Computed values

Formula  Space group  measured  Method  net magnetization [μB/atom]
ZnCo(PO4)(OH)  P-1  -  r2SCAN+U  0.00
Tl4BaS3  R-3m  -  r2SCAN+rVV10  0.00
LiPt3B  P-62m  -  r²SCAN  0.00
MgAlBO4  Pnma  -  r²SCAN  0.00
K2Au  Cmcm  -  r²SCAN  0.00
Na2AgAsCl6  R3  -  r2SCAN+rVV10  0.00
CrCl3  P6_3/mcm  CrCl3 (rhombohedral low-temperature phase, R-3): saturation moment per atom 0.75 μB (in a saturating field, 2 K, magnetization)  r2SCAN+rVV10  0.00
Pd3Pb2Se2  R-3m  -  r2SCAN+rVV10  0.00